First-principles data

Task: estimate the r2SCAN meta-GGA result for Ag3AuSe2 (R32) (under uniaxial strain of -1% in the [11-20] direction).
Answer: mean atomic volume 22.3 Å3/atom
Experiment gives unstrained Ag3AuSe2 (I4132) a volume of 20.62 Å³/atom (diffraction).

Q: What does DFT (PBEsol) give for Si4CGe3 (Amm2) (at a pressure of 9 GPa)?
A: The mean atomic volume is 16.9 Å3/atom.